DFT results

r2SCAN+D3 predicts that kyawthuite (bismuth antimonate) (C2/c) (remark: without LO-TO splitting) has a top optical phonon of 779 cm⁻¹. Experiment gives it a highest zone-centre phonon of 783 cm⁻¹ (powder, Raman).
hybrid DFT (HSE06) predicts that Ru2Si2U (I4/mmm) (remark: without LO-TO splitting) has a top optical phonon of 418 cm⁻¹. Experiment gives Ru2Si2U (I4/mmm) a highest zone-centre phonon of 429.1 cm⁻¹ (body-centred tetragonal, single crystal, inelastic neutron scattering).
PET-MAD, harmonic, on a structure that the potential relaxed and DFT didn't predicts that bismuthinite (Bi2S3) (Pnma) (remark: without LO-TO splitting) has a top optical phonon of 298 cm⁻¹.
DFT (LDA) gives rock-salt RbI (Fm-3m) (remark: without LO-TO splitting) a top optical phonon of 85 cm⁻¹. In experiments on RbI (Fm-3m), the highest zone-centre phonon is 76 cm⁻¹ (film, far-infrared transmission).